compound & symmetry & case & method & remark & result & expt. \\
\hline
tetragonal WRh₄Pt₄ & I4/mmm & - & optPBE-vdW & - & DOS within ~0.2 eV of EF 0.973 states/eV per atom & - \\
(101̄1)-oriented rhombohedral AgSnBi surface & R3̄m & 11.5 Å thick layer & DFT (r2SCAN) & - & electron work function 4.44 eV & - \\
tetragonal Sc₄Ni₅Zn & P4/mmm & Cᵢ⁰, calculated in a cell of 40 atoms & DFT (r2SCAN) & doubtful: the cells may differ in a second way, such as a distortion that only some of them made, so their differences needn't come from the stated change & DOS within ~0.4 eV of EF 0.564 states/eV per atom & - \\
orthorhombic Al₄N₃P & Cmc2₁ & C_N (site 1 of 2), on 1 of 18 sublattice sites & DFT (PBEsol) & - & calculated maximum bandgap in the neighbourhood of the Fermi energy 1.132 eV; calculated energy gap between occupied and unoccupied states 0.015 eV & - \\
orthorhombic Ba₂CaPbTi₄O₁₂ & Fmm2 & - & r2SCAN+rVV10 & - & volume per atom 12.4 Å3/atom & - \\
(110)-oriented tetragonal RuCuGa₂ surface & P4/mmm & 4.4 Å thick layer & DFT (PBEsol) & - & electron work function 4.75 eV & - \\
(001)-oriented orthorhombic PbO₂ surface & Pnma & 5.6 Å thick layer & hybrid DFT (HSE06) & - & calculated Eg 1.28 eV & bulk PbO2 (β, P42/mnm): optical gap 1.7 eV \\
(101̄0)-oriented rhombohedral SrMgPd₂ surface & R3̄m & 7.8 Å thick layer & DFT (PBEsol) & - & electron work function 3.23 eV & - \\
tetragonal Ni₃Sb & I4/mmm & - & PET-OMat-S (machine-learned potential) & - & elastic stiffness coefficient c44 75.64 GPa; polycrystalline Poisson's ratio ν (Hill average) 0.328; polycrystalline P-wave velocity 5.122 km s⁻¹; isotropic aggregate VS 2.592 km s⁻¹; θD from elastic constants 369.0 K & - \\
tetragonal BaMg₂LaCo & P4/mmm & V_La⁰, 30 atoms per supercell, pure elements as reference & DFT (r2SCAN) & - & E_f 2.10 eV & - \\
YbPb3 & Pm-3m & - & DFT (PBEsol) & - & volume per atom 27.9 Å3/atom & volume 28.82 Å³/atom (diffraction) \\
α-V₂O₅ & Pmmn & P_O (1-fold site), on 1 of 20 sublattice sites & DFT (PBEsol) & - & net spin magnetisation per cell 5 μ_B; largest local magnetic moment (spin contribution) 0.881 μ_B & - \\
cubic La₄PoTe₃ & Pm3̄m & - & DFT (PBEsol) & - & volume per atom 33.2 Å3/atom & - \\
tetragonal Al₂SiSe & I4̄2d & - & MS-PBEl & - & volume per atom 23.8 Å3/atom & - \\
BeSe & P-3m1 & - & r2SCAN+D3(BJ) & - & volume per atom 18.3 Å3/atom & - \\
Sc4Hf3ZrN8 & R-3m & P substituting for N (next to 2 Hf, 3 Sc and 1 Zr), 1 in 16 & r2SCAN+SOC & - & DOS within ~0.4 eV of EF 0.231 states/eV per atom & - \\
Hf3Ti2S10 & C2/m & sheet, 1 layer & BEEF-vdW & - & ionization potential 6.50 eV & - \\
trigonal TiSn₄S₅Se₅ & P3m1 & - & HISS & - & calculated maximum bandgap in the neighbourhood of the Fermi energy 1.190 eV; calculated energy gap between occupied and unoccupied states 1.190 eV & - \\
TaW2MoS8 & Cm & - & r2SCAN+D3(BJ) & - & DOS within ~0.4 eV of EF 0.238 states/eV per atom & - \\
tetragonal Y₂GeMoO₈ & I4̄ & - & optB88-vdW & doubtful: it includes the strain energy of another functional's geometry & enthalpy of formation -2.97 eV/atom & - \\
HfZrTa2Sn2 & Fmm2 & - & optPBE-vdW & - & volume per atom 21.4 Å3/atom & - \\
tetragonal La₄PSeS₂ & I4̄m2 & - & DFT (r2SCAN) & - & enthalpy of formation -2.28 eV/atom & - \\
monoclinic La₂FeAlO₆ & C2/m & Zn_Al, on 1 of 4 sublattice sites & DFT (PBEsol) & not the ground state & net spin magnetisation per cell 19 μ_B; largest local magnetic moment (spin contribution) 3.790 μ_B & - \\
orthorhombic Hf₃PAs & Cmcm & - & DFT (PBEsol) & - & enthalpy of formation -0.87 eV/atom & - \\